First-principles data

At the DFT-HSE06 level, the (110) surface plane of ordered Ag₂Te₀.₅Se₂.₅ (I4/m) (12.3 Å film) shows a calculated band-gap energy of 0.0 eV.
At the r2SCAN+rVV10 level, ordered WS₀.₂₅Te₁.₇₅ (Cm) shows a calculated largest spacing between adjacent energy levels near the Fermi level of 0.738 eV and a calculated HOMO-LUMO energy gap ΔEHL of 0.738 eV.
At the DFT-HSE06 level, the (110) surface plane of BeZnS₂ (I4̄2d) (3.6 Å film) shows an EA of 2.4 eV.
At the rev-vdW-DF2 level, Sb₂Te₃ (antimony(III) telluride) (P3̄m1) shows a mean atomic volume of 34 Å³ per atom. In experiments on Sb2Te3 (R-3m), the volume is 31.97 Å³/atom (302 K, diffraction).
At the DFT-PBEsol level, a neutral Pd_Zr center in ZrPd₃ (I4/mmm) (32-atom cell) shows a density of states within about 0.4 eV of the Fermi energy of 0.542 states/eV per atom.
At the HSE03 level, the (110) surface plane of Cs₂GeBr₆ (Fm3̄m) (15.1 Å film) shows a calculated min. direct gap of 2.011 eV.
According to DFT-HSE06, a neutral Sr_Bi center (4-fold site) in SrPd₂Bi₂ (P1̄) (30-atom cell) has a density of states within about 0.4 eV of the Fermi energy of 0.379 states/eV per atom.
According to r2SCAN+SOC, a neutral Ge_Ir center in SrMgIrGe₂ (I4̄m2) (25-atom cell, from the pure elements) (remark: doubtful: it includes the strain energy of another functional's geometry) has a defect formation energy of 0.3 eV.
At the DFT-r2SCAN level, a Ga_Pb center (site 2 of 3) in ordered PbS₀.₂₅Se₀.₇₅ (Imm2) (1 in 16) shows a substitution energy of 1.1 eV.
At the DFT-r2SCAN level, the (111) surface plane of RuRh₃ (Pm3̄m) (8.7 Å film) shows an average nearest-neighbor distance of 2.619 Å, a z_max − z_min of the slab's atomic positions of 6.466 Å and a shortest interatomic distance d_min of 2.587 Å.
At the DFT (LDA) level, a Bi_Po center in Cs₂PoI₆ (Fm3̄m) (1 in 4) (remark: doubtful) shows a total spin moment per cell of 0.000 Bohr magnetons and a maximum local spin moment of 0.000 Bohr magnetons.
At the mBEEF level, Zr2PtAu3 (P4mm) shows a density of states within about 0.4 eV of the Fermi energy of 0.349 states/eV per atom.
At the DFT-r2SCAN level, the (110) surface plane of MnFe₃Ni₂ (P4mm) (6.0 Å film) (remark: doubtful: this method may have relaxed the cell to another structure than the given one) shows a WF of 4.5 eV.
According to DFT-PBEsol, the (111) surface of L12 Fe3Ni (Pm-3m) (6.0 Å film) has a density of states within about 0.2 eV of the Fermi energy of 1.153 states/eV per atom, a spin polarisation near the Fermi level of -56.76 % and a maximum local spin moment of 2.612 Bohr magnetons.
At the DFT-HSE06 level, LaCo2Zn5 (Immm) shows a density of states within about 0.4 eV of the Fermi energy of 0.427 states/eV per atom.
According to SevenNet-0+D3(BJ) (machine-learned potential), a neutral V_Ge center in Si₄C₃Ge (Pmc2₁) (32-atom cell, from the pure elements) has a defect formation energy of 0.9 eV.
At the SevenNet-l3i5 (machine-learned potential) level, a neutral V_Pd center in Mg₄IrPdGe₂ (P6̄m2) (32-atom cell, from the pure elements) shows a defect formation energy of 2.3 eV.
At the DFT-HSE06 level, the (010) surface plane of Rb₂In₂As₂O (C2/m) (4.3 Å film) shows a calculated band-gap energy of 1.3 eV.
At the DFT-r2SCAN level, a neutral V_S center (site 1 of 8) in NbW₂SnS₈ (P3m1) (36-atom cell, from the pure elements) (remark: doubtful: it includes the strain energy of another functional's geometry) shows a defect formation energy of 3.8 eV.
According to DFT-HSE06, the (010) surface plane of HfSiC₂ (Pmc2₁) (12.4 Å film) has an ionization energy of 4.0 eV.
At the DFT-r2SCAN level, a Te_Sb center (site 2 of 2) in ordered In₀.₅Ga₀.₅As₀.₆₂₅Sb₀.₃₇₅ (Amm2) (1 in 6) shows a lattice parameter a of 4.299 Å, a b of 8.619 Å, a cell length c of 24.32 Å, an average distance from the impurity site to the 4 nearest atoms of 2.823 Å and a relative change in volume per atom of 1.014 %.
According to DFT-r2SCAN, the (100) surface of ScRhCuSi2 (I-4m2) (5.7 Å film) has an average nearest-neighbor distance of 2.411 Å, a z_max − z_min of the slab's atomic positions of 4.351 Å and a shortest interatomic distance d_min of 2.274 Å.
According to OFR2, a neutral Si_Al center (3-fold site) in Hf₂Al₂Si₂C₅ (R3m) (44-atom cell) has a density of states within about 0.4 eV of the Fermi energy of 0.184 states/eV per atom.
According to DFT-PBEsol, the (100) surface of CaFePN (P4/nmm) (3.6 Å film) has a surface energy per unit area of 1.8 J m-2.